Simulation summary

PBEsol gives Al3Pu (space group No. 166) (+2.4% uniaxial strain along [11-20]) (remark: not the ground state) a strain averaged over the two transverse directions of -0.618 %.
As measured, CN6O (Pnma) at ambient pressure has a volume of 13.58 Å³/atom (150 K, diffraction). r²SCAN+D3(BJ) predicts that CN6O (space group Pnma) (at 4 GPa) has a volume of 11 Å3/atom.
r2SCAN predicts that V2MoSi (space group Ama2) has an optical reflectance for 589 nm light of 59.78 %, an optical constant n at 193 nm of 1.631 and an extinction coefficient at 193 nm of 2.336.
r2SCAN predicts that Sc5Ag4Si (space group P4/mmm) has an incompressibility of 90 GPa.
PET-OMat-S (machine-learned potential) predicts that Ti3Se5 (space group No. 15) (+1.2% uniaxial strain along [010]) has a volume of 21 Å3/atom.
r2SCAN gives TiOsFeAl (space group F-43m) (+3.6% biaxial strain in the (001) plane) (remark: doubtful) an average band velocity magnitude at E_F of 2.655 10⁵ m/s, a DOS spin polarization near E_F of -51.43 %, a μ_orb of the most magnetic element of 0.086 Bohr magnetons and a strain energy E_s of 26.87 meV/atom.
r2SCAN predicts that AlGa4N3As2 (space group No. 8) has a density of states within about 0.2 eV of the Fermi energy of 0.030 states/eV per atom.
PBEsol gives C4Si (space group No. 160) (+2.4% uniaxial strain along [0001], other dimensions held) an electron band mass of 0.43 m0.
r²SCAN+rVV10 predicts that BaLaN (space group P4/nmm) has a theoretical band gap E_g of 0.0 eV.
EAM (force field) predicts that CuAuZr4 (space group No. 97) (remark: without LO-TO splitting) has a top zone-centre optical mode of 219 1/cm.
PET-OMAD-S (machine-learned potential) predicts that Pb5S2Se2Te (space group No. 12) has a volume of 28 Å3/atom.
PBEsol gives YSc5N6 (space group No. 123) an isotropic shear modulus μ (Hill approximation) of 153.8 GPa, a polycrystalline Young's modulus (Hill) of 367.4 GPa, a second-order elastic constant C11 of 405.4 GPa, a second-order elastic constant C12 of 94.47 GPa, a second-order elastic constant C13 of 99.68 GPa and a second-order elastic constant C33 of 405.6 GPa.
r2SCAN gives FeV3P4 (space group Pm) (remark: doubtful) a density of 5.264 g/cc, a mean NN distance of 2.337 Å, a lattice parameter a of 5.402 Å, a lattice constant b of 3.198 Å, a length of lattice vector c of 6.073 Å and an angle β between the conventional lattice vectors a and c of 90.23 degrees.
HSE12s predicts that K3NbO2SeS (space group Cmc21) (remark: doubtful: it includes the strain energy of another functional's geometry) has an E − E(Cm ordering) of 0.484 meV/atom.
MACE-MPA-0 (machine-learned potential) predicts that Cu3AgCd2Si2Se4Te4 (space group C2) has an incompressibility of 46 GPa.
r2SCAN gives Al3Sc9N2 (space group No. 164) a ΔE_f of -0.9 eV atom⁻¹.
r2SCAN gives InCuNi2 (space group No. 123) a density of states within about 0.2 eV of the Fermi energy of 0.333 states/eV per atom, an isotropic shear modulus μ (Hill approximation) of 68.23 GPa, a polycrystalline Young's modulus (Hill) of 179.4 GPa, a second-order elastic constant C11 of 224.4 GPa, a second-order elastic constant C12 of 117.2 GPa and a second-order elastic constant C13 of 140.7 GPa.
LDA gives LuYSb (space group No. 129) a density of states within about 0.2 eV of the Fermi energy of 0.765 states/eV per atom.
r2SCAN gives MnTiVO4 (space group Cm) (+1.6% biaxial strain in the (010) plane) a theoretical band gap E_g of 0.0 eV.
LDA gives AuS2Br (space group No. 20) a theoretical band gap E_g of 0.9 eV.
Experimentally, MnAl (τ, P4/mmm) has an ordered moment of 1.94 μB (for Mn). PBEsol+SOC predicts that manganese aluminum (space group No. 123) has a density of states within about 0.2 eV of the Fermi energy of 0.542 states/eV per atom, a maximum local spin moment of 2.266 Bohr magnetons and a largest orbital moment magnitude on any atom of 0.029 Bohr magnetons.
r²SCAN+SOC gives MnC18N5H16O4 (space group P-1) (+4.5% uniaxial strain along [001], other dimensions held) a net spin moment of 0.1 Bohr magnetons per atom.
HISS gives MnNa2S2 (space group No. 72) (remark: not the ground state) a volume of 22 Å3/atom.
PET-MAD-S 1.6 (machine-learned potential) predicts that HgLiCsF6 (space group No. 162) has a ΔE_f of -1.8 eV atom⁻¹.